DFT results

LDA predicts that Na3InF6 (space group Fm-3m, #225) (5 GPa) has a volume of 13.3 Å³/atom.
PBEsol predicts that NbRu (space group P4/mmm, #123) (+1.2% [110] uniaxial strain) has a volume of 15.5 Å³/atom. In the lab, unstrained NbRu (P4/mmm) shows a volume of 15.88 Å³/atom (diffraction).